Computed values

With PBE, we obtain for D03 LaMg₃ a V/N of 26.4 A^3/atom. Measurements on LaMg3 (Fm-3m) find a volume of 26.16 Å³/atom (diffraction).